First-principles data

marcasite-type RuTe2 (No. 58)
functional: r2SCAN
average volume per atom: 23.1 Å^3/atom
measured: volume = 22.66 Å³/atom (diffraction)

tetradymite-type Bi2Te2Se
functional: r²SCAN+D4
average volume per atom: 33.4 Å^3/atom